First-principles data

WC gives GaAs (space group P42/mnm) a cell volume per atom of 24.3 Å^3/atom. When GaAs (F-43m) is measured, the volume is 22.59 Å³/atom (diffraction).